Calculated properties

Al1 As3 Ga2 [No. 119] (lattice fixed to that of In2AlAs3) was studied in DFT (PBE), where its calculated band-gap energy equals 0.0 eV.
Within PBEsol+D3, ordered Cd0.5Zn0.5S0.5Se0.5 [No. 156] is found to have a calculated band-gap energy of 0.7 eV. Experimentally, Cd0.5Zn0.5S0.5Se0.5 (wurtzite, P63mc) has a band gap of 2.45 eV (film, 300 K, optical transmission).
Within DFT (LDA), ordered MoS1.5Se0.5 [No. 164] (under biaxial strain of +3% in the (0001) plane, other dimensions fixed) is found to have a calculated band-gap energy of 0.4 eV. Experiment gives MoS1.5Se0.5 (alloy, P63/mmc) an optical gap of 1.79 eV (1 layer, photoluminescence).
cubic Mg2Sn was studied in hybrid DFT (HSE06), where its calculated band-gap energy equals 0.2 eV. Measurements on Mg2Sn (Fm-3m) find a band gap of 0.21 eV (antifluorite, 298 K).
Within LDA+U, sulvanite-type Cu3TaSe4 [P-43m] (+0.8% uniaxial strain along [111]) is found to have a calculated band-gap energy of 1.6 eV. Experiment gives unstrained Cu3TaSe4 (P-43m) an optical gap of 2.35 eV (at an unstated temperature, by optical absorption).
Within PW91, N2 Ta1 Ti1 [No. 44] is found to have a calculated band-gap energy of 0.0 eV.
Within HSE06@PBE, O9 Te1 W2 [No. 164] is found to have a calculated band-gap energy of 3.5 eV.
As2 Ga3 P1 [No. 9] was studied in GLLB-SC, where its calculated band-gap energy equals 1.6 eV.
ordered Zn0.5Mg0.5BrI [No. 25] was studied in vdW-DF-cx, where its calculated band-gap energy equals 2.3 eV.
ordered GaSb0.25As0.5P0.25 [No. 111] was studied in DFT (PBEsol) (remark: doubtful: the gap is so narrow that the bands may be crossed or inverted), where its calculated band-gap energy equals 0.1 eV.
Hg1 N1 P1 Si1 [No. 156] (uniaxial strain ∥ [11-20]: +1.5%) was studied in DFT (PBEsol) (remark: doubtful: the gap is so narrow that the bands may be crossed or inverted), where its calculated band-gap energy equals 0.0 eV.
Within DFT (PBEsol), Ba1 Hf1 O6 Ti2 [No. 155] (under an applied pressure of 3 GPa) is found to have a calculated band-gap energy of 0.0 eV.
Al6 Ta1 Ti1 [No. 123] (under biaxial strain of +1% in the (001) plane, other dimensions fixed) was studied in DFT (r2SCAN), where its calculated band-gap energy equals 0.0 eV.
A 2D sheet of Cl1 N1 Zr1 (+1.5% in-plane uniaxial strain perpendicular to the shortest lattice vector, other dimensions fixed) was studied in DFT (LDA), where its calculated band-gap energy equals 1.9 eV.
Be3 O4 V1 [No. 221] was studied in DFT (PBEsol) (remark: doubtful: the gap is so narrow that the bands may be crossed or inverted), where its calculated band-gap energy equals 0.1 eV.
Cs2 Te3 [No. 36] was studied in DFT (LDA), where its calculated band-gap energy equals 0.5 eV.
Hf1 Se6 Zr2 [No. 71] was studied in DFT (LDA), where its calculated band-gap energy equals 0.0 eV.
ordered WS0.5SeTe0.5 [No. 156] (P3m1 ordering, 13% unlike pairs) was studied in HSEsol (remark: doubtful: a label or description may not fit the structure that was computed), where its calculated band-gap energy equals 1.1 eV.
F2 Sn1 [No. 225] was studied in DFT (PBEsol), where its calculated band-gap energy equals 3.2 eV.
Mg1 O3 Zr1 [No. 161] was studied in HSEsol, where its calculated band-gap energy equals 6.4 eV.
ordered W0.5Mo0.5Se0.25S0.25Te1.5 [No. 6] was studied in hybrid DFT (HSE06), where its calculated band-gap energy equals 1.1 eV.
Janus SnSSe [P3m1] was studied in GW (G0W0@PBE), where its calculated band-gap energy equals 1.4 eV. When SnSSe (alloy, P-3m1) is measured, the band gap is 1.59 eV (nanostructure, diffuse reflectance).
hexagonal-diamond Ge [P63/mmc] was studied in hybrid DFT (HSE06), where its calculated band-gap energy equals 0.3 eV.
Cu1 Ga1 Se2 [No. 123] was studied in DFT (PBE), where its calculated band-gap energy equals 0.0 eV. In the lab, Cu1 Ga1 Se2 (chalcopyrite, I-42d) shows a band gap of 1.68 eV.